CdPb₄S₃Se₂ [I4mm, No. 107] by DFT-PBEsol → lowest optical phonon frequency at Γ (imaginary shown as negative) 10.82 cm⁻¹
Al₇AuCa₂ [P4̄m2, No. 115] by DFT (r2SCAN) → density 3.776 g/cc, average nearest-neighbor distance 2.730 Å, unit cell dimension a 4.245 Å, c 11.37 Å, mean distance d_avg of the 16 nearest atoms from the Ca site 3.406 Å
FeHfNiSi₂ [I4̄m2, No. 119], -1.6% uniaxial strain parallel to [001] by hybrid DFT (HSE06) → calculated E_g 0.00 eV
AuNbZn₂ [Cmmm, No. 65] by BEEF-vdW → average DOS within approximately ±0.4 eV of the Fermi level 0.437 states/eV per atom
Fe5Al2 [R-3m] by SevenNet-0 (machine-learned potential) → formation enthalpy -0.26 eV per atom
β-N₄Si₃ [P6₃/m, No. 176], +1.12% [0001]/[11̄00] shear strain by DFT-PBEsol → energy difference ΔE with respect to the unstrained lattice 0.396 meV per atom, shearing stress 1.082 GPa
rutile O₂Sn [P4₂/mnm, No. 136], -2.4% biaxial strain parallel to (100) by DFT-PBEsol → lowest optical phonon frequency at Γ (imaginary shown as negative) 110.1 cm⁻¹
ScRh3B2 [P6/mmm], +1.5% shear strain between [0001] and [1-100] by MS-PBEl → average DOS within approximately ±0.2 eV of the Fermi level 0.405 states/eV per atom, energy difference ΔE with respect to the unstrained lattice 1.051 meV per atom, shearing stress 1.795 GPa
B20 CoSi, uniaxial [111] strain of +3%, laterally clamped by MACE-MPA-0 (machine-learned potential) → lowest optical phonon frequency at Γ (imaginary shown as negative) 153.1 cm⁻¹
C₆K₂RuTi [Fm3̄m, No. 225] by SevenNet-0 (machine-learned potential) → longitudinal wave speed c_L in a polycrystal 7.117 km/s, transverse elastic wave velocity in the polycrystal 3.371 km/s, θ_D from the mean sound velocity 468.4 K
MgVO3 [Cmcm], -0.8% biaxial strain in the (100) plane by DFT (LDA) → maximum local spin moment 1.097 μB
Br₃Cl₂Cs₂ITh [Fmm2, No. 42] by DFT-PBEsol → average volume per atom 38.8 Å^3/atom
Cu3N [Pm-3m], +1.6% biaxial strain in the (110) plane by PBEsol+U → average volume per atom 14.0 Å^3/atom [lab value: unstrained Cu3N (Pm-3m): volume 13.87 Å³/atom (diffraction)]
BiLa₃O₁₂Sc₄ [P1, No. 1] by DFT-PBEsol → avg. distance from La to its 4 NNs 2.423 Å
Pt4AgTiCu4 [Pmmm], -3% biaxial strain in the (100) plane by DFT-PBEsol → average DOS within approximately ±0.2 eV of the Fermi level 0.467 states/eV per atom, energy difference ΔE with respect to the unstrained lattice 20.76 meV per atom, direction-averaged in-plane stress σ_ip (positive for tension) -7.591 GPa
ordered Mg₀.₂Cd₀.₈Te [I4̄m2, No. 119], (001) plane strained biaxially by -3%, remaining dimensions unchanged by hybrid DFT (HSE06) → average nearest-neighbor distance 2.772 Å, shortest center-to-vertex distance in the Te coordination polyhedron 2.741 Å, d_max from Te to its first coordination shell 2.789 Å
MgS₅Sr₄ [I4/mmm, No. 139] by WC → calculated direct gap E_g,dir 2.277 eV
BaPbS₄Sr₂ [P2/m, No. 10] by GLLB-SC → electron effective mass m* 0.45 m0
HfSi5C6 [R3] by DFT (r2SCAN) → electron effective mass m* 0.45 m0
C₂InV₄Zn [P6̄m2, No. 187] by HSE03 → average volume per atom 12.4 Å^3/atom
AgCuAlGaTe4 [I-4] by hybrid DFT (HSE06) → electron effective mass m* 0.12 m0
CaO₂ [Pna2₁, No. 33] by revTPSS → calculated E_g 4.06 eV
CaAuIn2 [Cmcm] by MACE-MPA-0 (machine-learned potential) → maximum phonon frequency at Γ (simulation cell) 149.2 cm⁻¹
BiLi₂Mg₂Sb [P4mm, No. 99] by DFT (LDA) → formation enthalpy -0.47 eV per atom
ordered Ag₂Te₀.₅Se₀.₅ [P4mm, No. 99] by MACE-MPA-0 (machine-learned potential) → formation enthalpy -0.08 eV per atom
BaSc₂Y [P4/mmm, No. 123] by MACE-MPA-0 (machine-learned potential) → formation enthalpy 0.25 eV per atom
ordered HgS₀.₃₇₅Se₀.₁₂₅Te₀.₅ [P3m1, No. 156] by Stillinger-Weber (force field) → average volume per atom 29.5 Å^3/atom
FrRuCl2F4 [P-1] by DFT (r2SCAN) (remark: not the ground state; doubtful) → orientationally averaged effective hole mass (harmonic average) 2.187 m0
Li2YScI8 [C2/m] by LAK (remark: doubtful) → orientationally averaged effective hole mass (harmonic average) 1.073 m0
At₂GdH [P6₃/mmc, No. 194], fixed LuHAt₂ cell by HSE06+D3(BJ) → maximum local spin moment 6.912 μB
thortveitite (O₇Sc₂Si₂) [C2/m, No. 12], -0.5% uniaxial strain parallel to [001] by optB86b-vdW → energy difference ΔE with respect to the unstrained lattice 0.173 meV per atom, stress along the uniaxial loading direction (positive for tension) -0.823 GPa
AsInNSb [R3m, No. 160] by hybrid DFT (HSE06) (remark: doubtful: it includes the strain energy of another functional's geometry) → formation enthalpy 0.46 eV per atom